{"compound": "rubidium calcium antimonide RbCaSb", "space_group": "No. 129", "method": "the RPA on the volume (on PBEsol's orbitals)", "volume by the RPA [Å³ per atom]": 39.92}
{"compound": "chromium tantalum oxide CrTaO4", "space_group": "No. 109", "method": "DFT (r2SCAN)", "net magnetic moment [μB/atom]": 0.00}
{"compound": "Li2Mn3O7", "space_group": "C2/m", "method": "PBE+U", "density [g/cm³]": 3.92}
{"compound": "hexagonal elpasolite Cs2NaAlF6", "space_group": "No. 166", "method": "PBEsol, quasi-harmonic to first order", "mean linear thermal expansion at 300 K by PBEsol [10⁻⁶/K]": 32.6, "mean Grüneisen parameter at 300 K by PBEsol": 1.61}
{"compound": "RbNiMoF6", "space_group": "F-43m", "method": "DFT (r2SCAN)", "volume [Å³/atom]": 15.0}
{"compound": "inverse perovskite Ba3SiO", "method": "DFT (r2SCAN)", "volume [Å³/atom]": 30.9}
{"compound": "manganese cobalt boride Mn9Co8B2", "space_group": "No. 65", "method": "DFT (PBE)", "volume [Å³/atom]": 10.9}
{"compound": "CsPSO6", "space_group": "No. 1", "method": "r²SCAN+rVV10", "volume [Å³/atom]": 17.6}
{"compound": "MgRhB", "space_group": "F-43m", "method": "DFT (r2SCAN)", "density [g/cm³]": 5.48, "cohesive energy [eV/atom]": 4.07, "states at Fermi level [per eV per atom]": 0.37}
{"compound": "lutetium aluminum oxide Lu3AlO", "space_group": "No. 221", "method": "DFT (PBE)", "density [g/cm³]": 9.63, "energy above competing phases [meV/atom]": 93, "cohesive energy [eV/atom]": 5.07, "states at Fermi level [per eV per atom]": 0.69}
{"compound": "Rb2SnI6", "space_group": "Fm-3m", "lab value": "volume = 43.36 Å³/atom (diffraction)", "method": "r²SCAN+rVV10", "volume [Å³/atom]": 42.3}
{"compound": "chromium zirconium iodide CrZr6I12", "space_group": "No. 148", "method": "r²SCAN+rVV10", "net magnetic moment [μB/atom]": 0.00}
{"compound": "intermetallic GdPt9", "space_group": "No. 65", "method": "DFT (PBE)", "bulk modulus [GPa]": 206}
{"compound": "Fe6Rh2N", "space_group": "I4/mmm", "method": "DFT (r2SCAN)", "formation energy [eV/atom]": -0.07}
{"compound": "Gd(OH)3", "space_group": "P63/m", "system": "U: 5, valence: 3", "method": "r²SCAN+U, with Gd³⁺ and U = 5 eV", "position of the highest filled 4f level by r2SCAN+U [eV]": -4.4, "position of the lowest empty 4f level by r2SCAN+U [eV]": 7.2}
{"compound": "intermetallic Ru2Ga3", "space_group": "No. 139", "system": "spin polarisation off", "method": "DFT (r2SCAN)", "volume [Å³/atom]": 13.8}
{"compound": "cesium silver scandium fluoride Cs2AgScF6", "space_group": "No. 225", "method": "DFT (r2SCAN)", "formation energy [eV/atom]": -3.21}
{"compound": "Mn2ThSi4O12", "space_group": "P4/nbm", "method": "r²SCAN+U+rVV10", "volume [Å³/atom]": 11.8}
{"compound": "potassium cobalt manganese fluoride K2CoMnF6", "space_group": "No. 225", "method": "r²SCAN+U", "formation energy [eV/atom]": -2.87}
{"compound": "Ba2VSeS4", "space_group": "No. 2", "method": "r²SCAN+rVV10", "net magnetic moment [μB/atom]": 0.00}
{"compound": "intermetallic Na5LiBi3", "space_group": "No. 40", "method": "DFT (r2SCAN)", "density [g/cm³]": 4.95, "energy above competing phases [meV/atom]": 14, "cohesive energy [eV/atom]": 2.01, "states at Fermi level [per eV per atom]": 0.22}
{"compound": "cesium scandium telluride CsScTe2", "space_group": "No. 194", "method": "DFT (PBE)", "density [g/cm³]": 4.93, "energy above competing phases [meV/atom]": -38, "cohesive energy [eV/atom]": 3.66}
{"compound": "radium barium lead oxide RaBaPbO4", "space_group": "No. 123", "method": "DFT (r2SCAN)", "density [g/cm³]": 8.25, "energy above competing phases [meV/atom]": 4, "cohesive energy [eV/atom]": 4.69}
{"compound": "intermetallic Hf3TaFe7Be", "space_group": "No. 156", "method": "DFT (r2SCAN)", "largest atomic moment [μB]": 2.56, "magnetisation [T]": 0.00, "size of the spin polarisation at Fermi level [%]": 0.0, "lead of parallel spins over the best other order [meV per magnetic atom]": -18}